Simulation summary

crystal	symmetry	system	method	remark	result	expt.
Ga4PdRu3	Pmmm	-	r2SCAN meta-GGA	-	ρ 10.45 g/cm^3; ΔE vs. competing phases 3 meV per atom; atomisation energy per atom 4.73 eV per atom; DOS(EF) 0.31 per eV per atom	-
NiC2O4	P21/c	(001) surface	r2SCAN+U	-	surface energy per unit area 0.36 J m-2	-
Sc3AlN	Pm-3m	-	r2SCAN meta-GGA	-	formation enthalpy -1.20 eV per atom	-
Co3O6Sr	C2/m	-	r2SCAN meta-GGA	-	ρ 5.07 g/cm^3; ΔE vs. competing phases -29 meV per atom; atomisation energy per atom 5.01 eV per atom; DOS(EF) 0.23 per eV per atom	-
K4Mg3H10	I4/mmm	-	the RPA on a reaction (on r2SCAN's orbitals)	-	mean ΔE_RPA for complete H2 loss 1.25 eV per molecule	-
hexagonal manganese antimonide	-	-	r2SCAN meta-GGA	-	atomic volume 21.6 Å³ per atom	volume = 21.57 Å³/atom (diffraction)
C20H4B2F10	P-1	(001) facet	r2SCAN+rVV10	-	surface energy per unit area 0.10 J m-2	-
BeH3Li	C2	-	r2SCAN meta-GGA	-	bulk modulus 25 GPa	-
hexagonal lithium peroxide	P63/mmc	(10-11) facet	r2SCAN+rVV10	-	surface energy per unit area 1.03 J m-2	-
CaSbSc	I4/mmm	-	r2SCAN meta-GGA	-	DOS(EF)/(mean DOS on the emptier side) 1.1; average electronic DOS on the emptier side of EF 0.44 per eV per atom	-
CrF2MgO8P2V	P-1	-	r2SCAN+U	-	ρ 3.39 g/cm^3; ΔE vs. competing phases 39 meV per atom	-
titanium diphosphide	Pnma	(102) facet	r2SCAN meta-GGA	-	surface energy per unit area 1.25 J m-2	-
pyrochlore Lu2Mn2O7	-	-	r2SCAN+U	-	site magnetic moment (max.) 2.69 μB; saturation magnetisation μ_0M_s 0.59 T; energy advantage of parallel spin alignment over the best alternative arrangement 5 meV per magnetic atom	saturation moment per atom = 0.4727 μB (powder, 5 K, magnetization versus field)
Co3Ga2Ge2	Immm	-	r2SCAN meta-GGA	-	bulk modulus 153 GPa	-
nickel trialuminide	Pnma	-	r2SCAN meta-GGA	-	atomic volume 14.3 Å³ per atom	-
H4Mg2Rh	Immm	(011) facet	r2SCAN meta-GGA	-	WF 3.35 eV	-
MnFe2B4	Immm	(114) surface	r2SCAN meta-GGA	-	WF 4.62 eV	-
CaCdTe4Zn2	I-42m	-	HSE06 with spin-orbit coupling	-	difference between the direct and fundamental band gaps (HSE06+SOC) 0.00 eV; HSE06 band gap reduction due to spin-orbit coupling 0.28 eV	-
InO6Y3	Ia-3	-	r2SCAN meta-GGA	-	bulk modulus 151 GPa	-
strontium pyroniobate	Cmcm	(010) facet	r2SCAN meta-GGA	-	E_vac − E_VBM 6.71 eV	-
Gd3O6Y	R-3	-	r2SCAN meta-GGA	not an altermagnet	current spin polarization along the optimal direction 0.00 %; maximum altermagnetic splitting ΔE_max 0.00 eV; average altermagnetic spin splitting 0.000 eV	-
aluminum orthophosphate	P21	-	diffusion Monte Carlo on cohesion (with LDA's fixed nodes, against r2SCAN)	-	diffusion Monte Carlo correction to the cohesive energy -0.01 eV per atom	-
O8V3Zn	Iba2	-	r2SCAN+DMFT at 600 K, paramagnetic	-	highest DMFT-calculated instantaneous local moment along the quantization axis 1.59 μB; largest long-lived local moment along one axis in paramagnetic DMFT 0.97 μB; DMFT band gap in the paramagnetic phase 1.2 eV	-
Zn2SeS	P-4m2	ion: Zn, by: vacancy, directions: 1	a search for hops corrected in HSE06 (with a learned potential, which alone relaxed some or all structures)	-	HSE06 migration energy for vacancy-mediated Zn diffusion along the most favorable pathway 0.95 eV	-
MgZr3Fe8	R3m	-	r2SCAN meta-GGA	-	site magnetic moment (max.) 2.50 μB; saturation magnetisation μ_0M_s 0.96 T; absolute value of the spin polarization at EF 7 %; energy advantage of parallel spin alignment over the best alternative arrangement 31 meV per magnetic atom	-
Cd3KRh	Cmmm	-	r2SCAN meta-GGA	-	ρ 6.01 g/cm^3; ΔE vs. competing phases 129 meV per atom; atomisation energy per atom 1.93 eV per atom; DOS(EF) 0.53 per eV per atom	-
tetragonal WSi2	I4/mmm	-	r2SCAN meta-GGA	-	atomic volume 13.4 Å³ per atom	volume = 13.48 Å³/atom (diffraction)
Y3Ni6Ga2	Im-3m	-	r2SCAN meta-GGA	-	bulk modulus 112 GPa	-
chalcopyrite copper indium sulfide	I-42d	-	the RPA on formation and cohesion (on r2SCAN's orbitals)	-	E_coh (RPA) 3.43 eV per atom; ACFDT-RPA formation energy -0.63 eV per atom	formation enthalpy = -222 kJ/mol (give or take 0.034, from 902 to 1,110 K, by Knudsen-cell mass spectrometry)
InOTi3	Cmcm	(011) facet	r2SCAN meta-GGA	-	WF 3.80 eV	-
Ge3La2Rh	P6/mmm	-	r2SCAN meta-GGA	-	bulk modulus 88 GPa	-
B7Fe2	Pbam	-	r2SCAN meta-GGA	-	shear modulus of elasticity 215 GPa; Young's modulus 508 GPa	-